Computed values

compound & symmetry & case & functional & remark & result & lab value \\
\hline
monoclinic FeNiP & Pm & -2% equibiaxial strain in (010) & PBE & - & maximum atom-resolved spin moment 1.935 μ_B; direction-averaged in-plane stress σip (positive for tension) -7.205 GPa & - \\
beta-Fe2PO5 & - & - & SCAN & - & maximum atom-resolved spin moment 3.899 μ_B & Fe2PO5 (Pnma): ordered moment 4.22 μB (for Fe, the larger of two iron sites, at 12.1 K) \\
Gd3Zn2Si3 & Cmcm & - & PBE+U & - & maximum atom-resolved spin moment 7.060 μ_B & - \\
rhombohedral MnS & R-3m & - & WC & - & maximum atom-resolved spin moment 4.102 μ_B & MnS (α, Fm-3m): ordered moment 5 μB (for Mn, 4.2 K) \\
TiV3O8 & C2/m & +2.25% shear strain between [100] and [010] & HSE03 & - & maximum atom-resolved spin moment 0.824 μ_B & - \\
VTe2 & - & atomically thin sheet & HSE06 & - & maximum atom-resolved spin moment 1.776 μ_B & - \\
MnSe2 & Fd-3m & - & HSE06 & - & maximum atom-resolved spin moment 3.608 μ_B & MnSe2 (cubic, Pa-3): ordered moment 5 μB (for Mn, 4.2 K) \\
Re2O4Cl5 & P1 & - & rev-vdW-DF2 & - & maximum atom-resolved spin moment 0.707 μ_B & - \\
antiperovskite Fe3RhN & - & - & PBE & - & maximum atom-resolved spin moment 2.510 μ_B & - \\
Eu2Ru5Ge9 & I4/mmm & - & PBE+U & - & maximum atom-resolved spin moment 6.670 μ_B & - \\
thiospinel Sc2MnS4 & - & ε_[001] = -1.6%, uniaxial & PBE & - & maximum atom-resolved spin moment 4.057 μ_B; total energy per atom referenced to zero strain 0.908 meV atom⁻¹; uniaxial stress (tension positive) -0.876 GPa & unstrained Sc2MnS4 (cubic spinel, Fd-3m): ordered moment 5.27 μB (single crystal, for Mn, 1.38 K, single-crystal neutron diffraction refinement) \\
CdCl2-type NiCl2 & - & -2% equibiaxial strain in (0001) & LDA & - & maximum atom-resolved spin moment 1.344 μ_B; total energy per atom referenced to zero strain 6.631 meV atom⁻¹; direction-averaged in-plane stress σip (positive for tension) -3.009 GPa & unstrained NiCl2 (CdCl2 type, R-3m): ordered moment 2.11 μB (for Ni) \\
tetragonal BaCr2F8 & I422 & - & r2SCAN & - & maximum atom-resolved spin moment 2.900 μ_B & - \\
BaSrFeBiO6 & F-43m & +1% uniaxial strain along [110] & vdW-DF-cx & not the ground state & maximum atom-resolved spin moment 2.428 μ_B & - \\
orthorhombic MnV2C2 & Pbam & - & PBE & - & maximum atom-resolved spin moment 1.250 μ_B & - \\
rhombohedral BiRuLa2O6 & R3 & at 10 gigapascals & HSE06 & - & maximum atom-resolved spin moment 0.803 μ_B & - \\
cubic perovskite CaVO3 & - & - & HSE06 & doubtful & maximum atom-resolved spin moment 0.808 μ_B & - \\
SrMnFeF7 & C2 & - & PBE+U & - & maximum atom-resolved spin moment 4.660 μ_B & - \\
tetragonal BaMn2Bi2 & I4/mmm & +1.2% equibiaxial strain in (100) & PBE & - & maximum atom-resolved spin moment 3.762 μ_B & BaMn2Bi2 (I4/mmm): ordered moment 3.83 μB (for Mn, at 4 K, by neutron diffraction, on a single crystal) \\
Ba2ZrMnO6 & Fm-3m & - & PBE+U & - & maximum atom-resolved spin moment 3.090 μ_B & - \\
Ba2CuMn2As4 & Ibam & - & PBE & - & maximum atom-resolved spin moment 2.770 μ_B & - \\
rhombohedral Cr3Pd5Pb2 & R-3m & - & PBE & - & maximum atom-resolved spin moment 3.610 μ_B & - \\
triclinic NaLiV4O8 & P-1 & - & r2SCAN & - & maximum atom-resolved spin moment 1.750 μ_B & - \\
orthorhombic HfNbTi2O8 & Cmm2 & - & PBEsol & - & maximum atom-resolved spin moment 0.217 μ_B & - \\
CdCr2Se4 spinel & - & - & RPBE & - & maximum atom-resolved spin moment 2.835 μ_B & - \\
trigonal NiBr2 & P-3m1 & - & LDA & - & maximum atom-resolved spin moment 1.345 μ_B & NiBr2 (CdCl2 type, R-3m): ordered moment 2 μB (for Ni) \\
LaMnSi2O7 & Cmme & - & PBE+U & - & maximum atom-resolved spin moment 3.860 μ_B & - \\
ZnMnO3 & I4/mcm & - & PBEsol & - & maximum atom-resolved spin moment 2.409 μ_B & - \\
cubic Sr2NiWO6 & - & -2.4% equibiaxial strain in (111) & PBEsol & - & maximum atom-resolved spin moment 1.598 μ_B; total energy per atom referenced to zero strain 13.27 meV atom⁻¹; direction-averaged in-plane stress σip (positive for tension) -7.284 GPa & unstrained Sr2NiWO6 (tetragonal B-site ordered double perovskite, I4/m): ordered moment 1.9 μB (for Ni, 1.5 K, neutron powder diffraction) \\
hexagonal Ca4Co3F14 & P-62m & - & r2SCAN & - & maximum atom-resolved spin moment 2.740 μ_B & - \\
cubic Tl3CeF6 & Fm-3m & at 0.5 gigapascals & HSE06 & - & maximum atom-resolved spin moment 0.905 μ_B & - \\
rhombohedral Mg2GeCoO4 & R3m & - & HSE06 & - & maximum atom-resolved spin moment 2.629 μ_B & - \\